First-principles data

Task: estimate the r²SCAN result for the (010) surface of MnP-type iridium monosilicide (4.9 Å slab).
Answer: E_vac − EF 5.07 eV
In experiments on IrSi (Pnma), the work function is 5.08 eV (photoemission in UHV).

Task: estimate the MACE-MPA-0 (machine-learned potential) result for K2PbSn2Se4 (C2/m).
Answer: heat of formation -0.73 eV atom⁻¹

Task: estimate the r²SCAN+D4 result for CaCu₂O₄Sr (I4/mmm).
Answer: average DOS within approximately ±0.4 eV of the Fermi level 0.183 states/eV per atom

Task: estimate the r²SCAN result for Sn_Ta in copper(II) tantalate (CuTa₂O₆) (Immm) (1 out of 8).
Answer: energy of substitution 6.32 eV

Q: What does B3LYP give for CrKTe₂ (R-3m)?
A: The total magnetic moment per atom is 0.75 Bohr magnetons per atom.

Task: estimate the optPBE-vdW result for Ag₃AuSb₄Sn₄ (Pc) (remark: doubtful: it includes the strain energy of another functional's geometry).
Answer: heat of formation 0.08 eV atom⁻¹

Task: estimate the r²SCAN+rVV10 result for Co₃NiTi₄ (Amm2).
Answer: heat of formation -0.32 eV atom⁻¹

Task: estimate the r²SCAN result for Zr3NbC2N2 (R-3m).
Answer: lattice parameter along the a axis 3.248 angstrom and lattice parameter c 31.77 angstrom

Q: What does HSE06 give for the (11-20) surface of AsCuMg (P6₃mc) (8.2 Å slab)?
A: The calculated direct band gap is 0.295 eV.

Task: estimate the N12 result for the (101) surface of HfSi₂Ti₂ (P4/mbm) (10.5 Å slab).
Answer: average DOS within approximately ±0.2 eV of the Fermi level 0.920 states/eV per atom

Task: estimate the r²SCAN result for Zr4Se7S (R3m).
Answer: ΘD (elastic) 252.6 K

Task: estimate the r²SCAN result for a neutral Se-on-Pt antisite (site 1 of 3) in PtSe (P42/m) (32-atom cell).
Answer: average nearest-neighbor outward relaxation at the defect site 0.141 angstrom and maximum host-atom displacement 0.143 angstrom

Q: What does PBEsol give for In_Ag (next to 12 Ag) in Ag₂Al (P4/nmm) (1 out of 16)?
A: The energy of substitution is -0.30 eV.

Q: What does HSE06 give for HfN₄Ti₂Zr (R-3m) (remark: doubtful: it includes the strain energy of another functional's geometry)?
A: The heat of formation is -1.78 eV atom⁻¹.

Task: estimate the PET-OMat-S (machine-learned potential) result for Tiᵢ⁰ in InN₂Ti₄Zn (P-6m2) (32-atom cell, chemical potentials of the pure elements).
Answer: E_f 0.92 eV

Task: estimate the PBEsol result for the (11-20) surface of Al₄CoCu₂ (R-3m) (4.1 Å slab).
Answer: total magnetic moment per atom 0.19 Bohr magnetons per atom